Calculated properties

According to DD-r2SCANH, BaNiO3 (P63mc) has a theoretical largest gap near EF of 3.534 eV and a theoretical E_gap (HOMO-LUMO) of 3.534 eV.
According to evGW0@r2SCAN, a W substitutional on Ca in CaF2 (Fm-3m) (1-in-8 replacement) has a theoretical largest gap near EF of 4.870 eV and a theoretical E_gap (HOMO-LUMO) of 3.710 eV. In the lab, undoped CaF2 (Fm-3m) shows a band gap of 12.0 eV.